PBEsol run on Zr4CN3 (Pm-3m, No. 221), neutral carbon-on-nitrogen antisite defect (C_N), 32-atom supercell finished: mean outward shift of the defect site's first shell of neighbours = -0.013 Å, largest shift of a host atom = 0.019 Å
PBE run on ScTaFeCo (P4mm), (110) surface, 4.3 Å film finished: work function = 3.86 eV
PBEsol run on molybdenum monocarbide(110) slab (F-43m, No. 216), slab thickness = 9.9 Å finished: density of states within about 0.2 eV of the Fermi level = 0.599 states/eV per atom
LDA run on B3 aluminum phosphide, neutral phosphorus vacancy (V_P), 54-atom cell, Al-rich growth conditions finished: formation energy = 3.01 eV
PBEsol run on molybdenum diphosphide(100) slab (C2/m, No. 12), slab thickness = 3.7 Å finished: surface energy = 1.68 J/m²
PBE run on Ti4CN(100) slab (C2/m, No. 12), slab thickness = 8.9 Å finished: density of states within about 0.2 eV of the Fermi level = 0.867 states/eV per atom
PET-OMat-S (machine-learned potential) run on InGaNSb (P3m1, No. 156) finished: elastic constant C44 = 13.74 GPa, Poisson's ratio (Hill average) = 0.370, longitudinal speed of sound in a polycrystal = 3.834 km/s, transverse speed of sound in a polycrystal = 1.742 km/s, elastic Debye temperature = 207.4 K
r2SCAN+rVV10 run on WMoSe4 (Pm, No. 6), 2D form, thickness of 4 layers finished: computed smallest direct gap = 1.295 eV [measured: bulk WMoSe4 (alloy, P63/mmc): smallest direct gap 1.6 eV (80 K, reflectance)]